Calculated properties

When Heusler TiCu2Al (at 4 GPa) is calculated with PBEsol, the DOS within ~0.2 eV of EF is 0.421 states/eV per atom, the mean Fermi velocity ⟨vF⟩ is 4.952 10⁵ m/s, the VRH shear modulus G is 69.36 GPa, the modulus of elasticity (Hill average) is 182.6 GPa, the single-crystal elastic constant C11 is 206.7 GPa and the single-crystal elastic constant C12 is 145.1 GPa.
When WC-type molybdenum monophosphide (+1.5% uniaxial strain along [1-100]) is calculated with PBEsol, the DOS within ~0.2 eV of EF is 0.398 states/eV per atom, the mean Fermi velocity ⟨vF⟩ is 6.114 10⁵ m/s, the Drude ħω_p (rms average over x, y and z) is 5.514 eV, the ⟨ρλ⟩ (orientational average) is 10.91 10⁻¹⁶ Ω m², the strain energy Es is 2.895 meV per atom and the uniaxial stress σ (positive in tension) is 4.286 GPa.
When NaCl-type hafnium(IV) carbide (+1.5% uniaxial strain along [001]) is calculated with PBE, the DOS within ~0.2 eV of EF is 0.142 states/eV per atom, the Drude ħω_p (rms average over x, y and z) is 3.533 eV, the ab-plane unscreened plasma frequency is 3.510 eV, the Drude plasma energy ħω_p along the c axis is 3.579 eV, the ⟨ρλ⟩ (orientational average) is 27.61 10⁻¹⁶ Ω m² and the resistivity–mean free path product in the basal plane is 28.23 10⁻¹⁶ Ω m².
We ran revPBE on CrB-type nickel monoboride (at 3 GPa) and found that its DOS within ~0.2 eV of EF is 0.283 states/eV per atom and its mean Fermi velocity ⟨vF⟩ is 4.765 10⁵ m/s.
When V3S2 (R32) is calculated with PBE, the DOS within ~0.2 eV of EF is 1.156 states/eV per atom.
When CrB-type vanadium monoboride (Cmcm) is calculated with PBEsol, the DOS within ~0.2 eV of EF is 0.296 states/eV per atom, the mean Fermi velocity ⟨vF⟩ is 4.003 10⁵ m/s, the Drude ħω_p (rms average over x, y and z) is 4.207 eV and the ⟨ρλ⟩ (orientational average) is 12.59 10⁻¹⁶ Ω m².
When TaW2 (I4/mmm) is calculated with PBE, the DOS within ~0.2 eV of EF is 0.412 states/eV per atom and the mean Fermi velocity ⟨vF⟩ is 7.644 10⁵ m/s.
We ran r2SCAN on B2 MgAg (Pm-3m) (+1.6% biaxial strain in the (110) plane) and found that its DOS within ~0.2 eV of EF is 0.271 states/eV per atom, its mean Fermi velocity ⟨vF⟩ is 13.23 10⁵ m/s, its Drude ħω_p (rms average over x, y and z) is 8.561 eV, its ⟨ρλ⟩ (orientational average) is 9.359 10⁻¹⁶ Ω m² and its average in-plane stress (tensile positive) is 2.052 GPa.
We ran PBE on omega-phase titanium (+0.5% uniaxial strain along [1-100]) and found that its DOS within ~0.2 eV of EF is 0.935 states/eV per atom and its mean Fermi velocity ⟨vF⟩ is 2.274 10⁵ m/s.
When blue gold (AuIn2) (+0.8% biaxial strain in the (001) plane) is calculated with LDA, the DOS within ~0.2 eV of EF is 0.341 states/eV per atom and the mean Fermi velocity ⟨vF⟩ is 11.53 10⁵ m/s.
We ran r2SCAN on bcc metallic lithium (at 3 GPa) and found that its DOS within ~0.2 eV of EF is 0.419 states/eV per atom and its mean Fermi velocity ⟨vF⟩ is 9.191 10⁵ m/s.
We ran PBEsol on Ga2Se3 (gallium sesquiselenide) (R-3c) (remark: doubtful) and found that its DOS within ~0.2 eV of EF is 0.021 states/eV per atom.
We ran WC on RuWMo2 (Fm-3m) and found that its DOS within ~0.2 eV of EF is 1.232 states/eV per atom and its mean Fermi velocity ⟨vF⟩ is 3.746 10⁵ m/s.
We ran revTPSS on fluorite-type AuGa2 and found that its DOS within ~0.2 eV of EF is 0.296 states/eV per atom and its mean Fermi velocity ⟨vF⟩ is 11.57 10⁵ m/s.
When HfZr2C3 (I4/mmm) is calculated with LDA, the DOS within ~0.2 eV of EF is 0.139 states/eV per atom.
When δ-titanium(II) hydride (Fm-3m) (at 4.5 GPa) is calculated with PBEsol, the DOS within ~0.2 eV of EF is 0.548 states/eV per atom, the mean Fermi velocity ⟨vF⟩ is 1.980 10⁵ m/s, the single-crystal elastic constant C11 is 139.3 GPa, the single-crystal elastic constant C12 is 183.5 GPa and the single-crystal elastic constant C44 is -17.40 GPa.
We ran PBEsol on ScAuGe (P6_3mc) (-4.5% biaxial strain in the (0001) plane, other dimensions held) (remark: doubtful) and found that its DOS within ~0.2 eV of EF is 0.186 states/eV per atom.
When L12 TaIr3 (Pm-3m) is calculated with r2SCAN, the DOS within ~0.2 eV of EF is 0.316 states/eV per atom and the mean Fermi velocity ⟨vF⟩ is 6.603 10⁵ m/s.
We ran PBEsol on Mo2RuCu (P4mm) and found that its DOS within ~0.2 eV of EF is 1.005 states/eV per atom and its mean Fermi velocity ⟨vF⟩ is 2.567 10⁵ m/s.
We ran PBEsol on Pt3In (Pm-3m) (on the lattice of Ag3In) and found that its DOS within ~0.2 eV of EF is 0.863 states/eV per atom, its mean Fermi velocity ⟨vF⟩ is 3.519 10⁵ m/s, its VRH shear modulus G is 43.00 GPa, its modulus of elasticity (Hill average) is 115.2 GPa, its single-crystal elastic constant C11 is 166.0 GPa and its single-crystal elastic constant C12 is 97.12 GPa.
We ran PBE+rVV10L on B11 TiAg (+1.5% biaxial strain in the (001) plane) and found that its DOS within ~0.2 eV of EF is 0.443 states/eV per atom and its average in-plane stress (tensile positive) is 2.084 GPa.
We ran r2SCAN on Ti3BPb (Pm-3m) (on the lattice of Sc3BPb) and found that its DOS within ~0.2 eV of EF is 0.795 states/eV per atom, its spin polarization near EF is 46.31 % and its maximum atom-resolved spin moment is 0.759 μB.
We ran PBEsol on potarite (PdHg) and found that its DOS within ~0.2 eV of EF is 0.267 states/eV per atom, its mean Fermi velocity ⟨vF⟩ is 10.03 10⁵ m/s, its VRH shear modulus G is 37.83 GPa, its modulus of elasticity (Hill average) is 104.5 GPa, its single-crystal elastic constant C11 is 187.9 GPa and its single-crystal elastic constant C12 is 113.0 GPa.
We ran WC on C54 TiSi2 (Fddd) (-1.5% uniaxial strain along [010]) and found that its DOS within ~0.2 eV of EF is 0.362 states/eV per atom.
When VAs (vanadium monoarsenide) (P6_3/mmc) is calculated with LDA, the DOS within ~0.2 eV of EF is 0.660 states/eV per atom and the mean Fermi velocity ⟨vF⟩ is 2.221 10⁵ m/s.
Experimentally, unstrained In (I4/mmm) has a plasma energy of 10.9 eV (unrestricted Drude plus two-Lorentz fit). When bct indium metal (+2% uniaxial strain along [100]) is calculated with PBE, the DOS within ~0.2 eV of EF is 0.466 states/eV per atom, the mean Fermi velocity ⟨vF⟩ is 14.20 10⁵ m/s, the Drude ħω_p (rms average over x, y and z) is 10.07 eV, the ⟨ρλ⟩ (orientational average) is 7.385 10⁻¹⁶ Ω m² and the uniaxial stress σ (positive in tension) is 0.207 GPa.
When D022 titanium trialuminide (I4/mmm) is calculated with PBE, the DOS within ~0.2 eV of EF is 0.436 states/eV per atom and the mean Fermi velocity ⟨vF⟩ is 4.611 10⁵ m/s.
We ran LAK on antifluorite dimagnesium stannide (at 0.5 GPa) and found that its DOS within ~0.2 eV of EF is 0.059 states/eV per atom.
We ran RPBE on AgTiS2 (P-3m1) and found that its DOS within ~0.2 eV of EF is 0.698 states/eV per atom and its mean Fermi velocity ⟨vF⟩ is 2.925 10⁵ m/s.
When B2 AlIr is calculated with PBEsol (remark: doubtful), the DOS within ~0.2 eV of EF is 0.255 states/eV per atom and the mean Fermi velocity ⟨vF⟩ is 3.488 10⁵ m/s.
When Ge2SiC (P-4m2) (-3% uniaxial strain along [001], other dimensions held) is calculated with PBEsol, the DOS within ~0.2 eV of EF is 0.060 states/eV per atom, the strain energy Es is 9.631 meV per atom and the uniaxial stress σ (positive in tension) is -6.395 GPa.
We ran r2SCAN on hcp hafnium metal (P6_3/mmc) and found that its DOS within ~0.2 eV of EF is 0.670 states/eV per atom, its mean Fermi velocity ⟨vF⟩ is 4.256 10⁵ m/s, its Drude ħω_p (rms average over x, y and z) is 4.284 eV, its ab-plane unscreened plasma frequency is 4.215 eV, its Drude plasma energy ħω_p along the c axis is 4.420 eV and its ⟨ρλ⟩ (orientational average) is 14.05 10⁻¹⁶ Ω m².